crystal & space group & case & theory & remark & result \\
\hline
Al2 Cu1 P5 Sn2 & #5 & - & r²SCAN+rVV10 & - & calculated minimum direct energy gap 1.00 eV \\
O6 Ru2 W1 & #14 & - & r²SCAN+U & - & maximum on-site magnetic moment 0.59 Bohr magnetons; magnetic polarization J 0.00 T \\
Al1 Ca3 Co5 Si6 & #44 & - & r²SCAN & - & magnetic moment 0.00 μB/atom \\
La2 Mn1 O6 Sr1 & #14 & - & r²SCAN+U & the magnetic order is undecided & maximum on-site magnetic moment 2.60 Bohr magnetons; magnetic polarization J 0.25 T; energy by which FM order is favored over the best competing order 0.0 meV per magnetic atom \\
Ge1 Pd1 S6 Sb2 & #12 & - & r²SCAN+rVV10 & - & formation energy per atom -0.34 eV per atom \\
Hf1 Ir1 Si1 Te6 & #156 & non-spin-polarized & r²SCAN+rVV10 & - & formation energy per atom -0.40 eV per atom \\
Ba7 O24 Sr1 Ti8 & #107 & - & derived from DFT (r²SCAN) & - & r2SCAN mean-field band gap underlying one-shot GW 2.28 eV \\
WNiSi & Pnma & - & r²SCAN & - & formation energy per atom -0.35 eV per atom \\
Ca1 Fe1 Ge1 & #129 & - & r²SCAN & - & compression modulus 63 GPa \\
Ag1 Br1 & #216 & - & r²SCAN & - & relative energy of the rock-salt structure -32 meV atom⁻¹ \\
Au1 Bi1 Zn2 & #11 & - & r²SCAN+rVV10 & - & magnetic moment 0.00 μB/atom \\
Mg1 Mn2 P4 Rh2 & #63 & - & r²SCAN+rVV10 & - & formation energy per atom -0.62 eV per atom \\
Bi4 Cd1 In3 Li1 & #215 & - & r²SCAN+rVV10 & - & formation energy per atom -0.12 eV per atom \\
K3 Nb2 O9 Os1 & #164 & - & r²SCAN & - & compression modulus 200 GPa \\
MgBeSi & F-43m & (210) surface & r²SCAN & - & work function φ 4.06 eV \\
Ti4ON4 & Cm & - & r²SCAN & - & shear modulus 151 GPa; Young's modulus E 374 GPa \\
Ir2PdGe & I4/mcm & - & r²SCAN & - & magnetic moment 0.00 μB/atom \\
3C-SrIrO3 & - & - & r²SCAN & - & magnetic moment 0.20 μB/atom \\
Au4 Ni1 S3 & #12 & - & r²SCAN & - & ρ 7.75 g/cm³; energy above the convex hull of competing phases 74 meV atom⁻¹; cohesive energy Ec 3.54 eV per atom \\
Cu2 O5 Se1 & #12 & - & r²SCAN+U & - & volume per atom 12.7 Å3/atom \\
Cu1 Mg1 Mn1 Pt1 Se4 & #156 & - & r²SCAN+rVV10 & - & formation energy per atom -0.64 eV per atom \\
Li2Ba2O3 & I4/mmm & - & r²SCAN & - & calculated band gap 2.62 eV \\
C1 Fe2 Lu1 Si1 & #63 & double counting: fixed, bands: pbesol, kelvin: 600 & PBEsol+DMFT at 600 K with a fixed double counting & - & minimum of the magnetic-ion character at the VBM and at the CBM (DMFT, 0 if gapless or if the gap is set by a wide band) 0.00 % \\
N1 Ta2 Zn4 & #156 & - & r²SCAN & - & magnetic moment 0.00 μB/atom \\
Mg1 O25 Ti14 & #1 & - & a test of r²SCAN+U's magnetic order (no splitting calculated) & not an altermagnet, but too close in energy to one to be ranked & HSE06 mean altermagnetic band splitting 0.000 eV \\
Ca1 Ni4 Ta2 & #12 & - & r²SCAN & - & volume per atom 16.9 Å3/atom \\
gamma-Be2(BO3)F & - & pH: 7 & a Pourbaix diagram (r²SCAN, with tabulated energies of ions and oxides) & - & Gibbs free energy relative to the stable Pourbaix phases at 1.23 V and pH 7 0.06 eV per atom; fraction of non-O, non-H atoms dissolved or released as gas at pH 7 and 1.23 V 25 %; V(O-containing solid products)/V(parent) at pH 7, E = 1.23 V 1.3 \\
Pb2 Po1 S1 & #166 & - & r²SCAN+rVV10 & - & ρ 8.72 g/cm³; cohesive energy Ec 3.36 eV per atom \\
O2 Zr1(110) surface & #15 & - & r²SCAN & - & VBM depth below vacuum 7.44 eV \\
Ag1 P3 Ru2 & #31 & - & r²SCAN+rVV10 & - & formation energy per atom -0.27 eV per atom \\
Br1 Cl10 Cs4 I1 Sb2(111) surface & #65 & - & r²SCAN & - & surface energy γ 0.11 J m⁻² \\
Mn4 O9 W2 & #9 & - & r²SCAN+U & - & ρ 7.01 g/cm³; energy above the convex hull of competing phases 61 meV atom⁻¹ \\